First-principles data

formula; space group; case; measured; functional; remark; calculated energy band gap [eV]
AgIn3Sb2Te2; P-4m2, No. 115; (001) in-plane biaxial strain of +2%; -; r2SCAN; -; 0.00
intermetallic Hf3ScAg4; I4mm, No. 107; -; -; rev-vdW-DF2; -; 0.00
lanthanum tin selenide (La4SnSe3); I4/mmm, No. 139; uniaxial [100] strain of +1.6%; -; HSE06; -; 0.00
intermetallic MgIrGa; I4mm, No. 107; -; -; optB88-vdW; -; 0.00
scandium indium yttrium nitride (Sc3In2YN6); P-3m1, No. 164; -; -; HSE06; -; 1.81
magnesium cadmium selenide (Mg2Cd3Se5); R-3m, No. 166; -; -; DD-PBE0; -; 1.04
RhGeO4; Cmmm, No. 65; +2% [010] uniaxial strain, lateral dimensions fixed; -; LDA; -; 0.00
strontium bismuth hafnium oxide (SrBi2HfO6); R3, No. 146; external pressure of 3 GPa; -; TASK; -; 4.49
intermetallic Hf2FePd9; P-3m1, No. 164; -; -; HSE06; not the ground state; 0.00
Ba2AuP; Fm-3m; -; -; HSE06; -; 1.03
GeBi4Te7; P-3m1, No. 164; uniaxial [11-20] strain of -2.4%; unstrained GeBi4Te7 (P-3m1): band gap = 0.22 eV (0 K, intrinsic conductivity against temperature); GW (G0W0 from PBEsol); -; 0.80
TlO3Cl; R3m, No. 160; -; -; PBEsol; -; 4.41
yttrium indium aluminum nitride (Y2In2AlN5); R-3m, No. 166; shear strain of +4.5% between the [0001] and [11-20] directions; -; LDA; -; 1.21
MgZn2S2Te; Imm2, No. 44; uniaxial [100] strain of -0.8%; -; MVS; -; 2.17
intermetallic CaZr2Ir2; I4/mmm, No. 139; (001) in-plane biaxial strain of -3%; -; HSE06; -; 0.00
intermetallic Y2Ga; I4/mmm, No. 139; -; -; r2SCAN; -; 0.00